First-principles data

- ordered InP$_{0.25}$As$_{0.75}$ (No. 25), S$_{\mathrm{As}}$ (site 1 of 2), substitution level 1/12: PBEsol theoretical energy gap between occupied and unoccupied states 0.000 eV
- TlSbPBr (No. 160), (11$\bar{2}$0) slab, 4.0 Å thick film: PBEsol theoretical minimum direct energy gap 1.210 eV
- InAlPAs (No. 160), (11$\bar{2}$0) slab, 6.1 Å thick film: HSE06 CBM depth below vacuum 4.66 eV
- stishovite (SiO2) (P42/mnm), (110) surface, 9.0 Å film: HSE06@PBE theoretical minimum direct energy gap 5.510 eV [observed: bulk SiO2 (P42/mnm): optical gap = 8.75 eV (single crystal, 290 K, optical absorption threshold)]